Computed values

- layered perovskite Sr₂VO₄, +1% (001) biaxial strain: rMS-RPBEl magnetization M 0.14 μB/atom
- Co1 Si2 V1 Zr1 in I4̄m2: DFT (PBEsol) magnetization M 0.36 μB/atom
- Co1 Pt1 Zn1 Zr1 in F4̄3m, with the lattice vectors of ZrCoNiZn: DFT (LDA) magnetization M 0.07 μB/atom
- Al2 Fe1 Mo3 in P3m1: DFT (PBEsol) (remark: not the ground state) magnetization M 0.27 μB/atom
- Co2 Mg1 Pd3 in P3̄m1: PBEsol+SOC magnetization M 0.70 μB/atom
- chromium thiobromide in Pmmn: hybrid DFT (HSE06) magnetization M 1.00 μB/atom [experiment: saturation moment per atom 0.9167 μB (orthorhombic layered van der Waals, single crystal, in a saturating field, magnetization)]
- Ba2 Cr2 F2 O1 Se2 in I4/mmm: DFT (PBEsol) (remark: not the ground state) magnetization M 0.85 μB/atom
- C15 LaCo₂ in Fd3̄m: hybrid DFT (HSE06) magnetization M 0.65 μB/atom
- Al1 Bi2 Cr1 O6 in R3: TM magnetization M 0.30 μB/atom
- 1T-vanadium(IV) selenide, -1.6% (0001) biaxial strain: r2SCAN+D3(BJ)+SOC magnetization M 0.36 μB/atom
- Gd2Si2O7 in C2/m, -0.75% biaxial strain in the (100) plane: DD-RSH-CAM magnetization M 1.27 μB/atom
- WMnMoAl in F-43m, on the lattice of WMnFeAl: hybrid DFT (HSE06) magnetization M 0.51 μB/atom
- hexagonal InFeO₃, at a pressure of 6 GPa: WC (remark: not the ground state) magnetization M 0.90 μB/atom
- Co1 Fe1 Ga1 V1 in F4̄3m, -1.6% (001) biaxial strain: DFT (LDA) magnetization M 0.19 μB/atom
- Au1 Ni2 Pt3 in P4/mmm, at a pressure of 5 GPa: HISS magnetization M 0.57 μB/atom
- O4 Rb4 Ru1 in C2/m, +3.38% shear, axes [100] and [010]: vdW-DF-cx magnetization M 0.22 μB/atom
- Al1 Mg1 Ru1 in Pmmm: r2SCAN-L magnetization M 0.09 μB/atom
- Co1 Pd7 in Fm3̄m: DFT (r2SCAN) magnetization M 0.63 μB/atom
- L12 VPt₃, +3% axial strain in the [001] direction: GAM magnetization M 0.32 μB/atom [experiment: unstrained VPt3 (Cu3Au type, Pm-3m): saturation moment per atom 0.0253 μB (atomically ordered)]
- Al1 Co5 Ta2 in C222, +1.2% axial strain in the [100] direction: DFT (LDA) magnetization M 0.21 μB/atom
- Ti2CoS3 in P6322: DFT (PBEsol) (remark: not the ground state) magnetization M 0.26 μB/atom
- Y2Co4SiGeAs2 in Amm2: DFT (PBEsol) magnetization M 0.21 μB/atom
- double perovskite Ba₂HoSbO₆, -4.5% (001) biaxial strain: rVV10+U (remark: not the ground state) magnetization M 0.40 μB/atom
- CoNi2 in I4/mmm, +0.5% biaxial strain in the (001) plane: mBEEF magnetization M 1.07 μB/atom
- As1 Dy1 O1 Ru1 in P4/nmm: DFT (r2SCAN) magnetization M 1.23 μB/atom
- Mn1 Ni1 Y1 Zn1 in R3m: r2SCAN+SOC magnetization M 0.96 μB/atom
- Cs2 F5 Mo1 in P4/mmm, -1.5% (001) biaxial strain: r2SCANh (remark: not the ground state) magnetization M 0.38 μB/atom
- Cu3Nb2O8 in P-1: vdW-DF-cx (remark: not the ground state) magnetization M 0.00 μB/atom
- Co3 Hf1 Sc2 in P4/mmm: hybrid DFT (HSE06) magnetization M 0.21 μB/atom
- Cu2 Eu3 Mg2 P4 in P3̄m1, with the lattice vectors of Ba₃Mg₂Cu₂P₄: hybrid DFT (HSE06) magnetization M 1.91 μB/atom
- NaIrF6 in R-3, -1.5% uniaxial strain along [1-100]: DFT (r2SCAN) magnetization M 0.25 μB/atom
- vanadium(II) selenide in P6₃/mmc, (0001) biaxial strain, ε∥ = -2.4%, ε⊥ = 0: TPSS (remark: not the ground state) magnetization M 1.30 μB/atom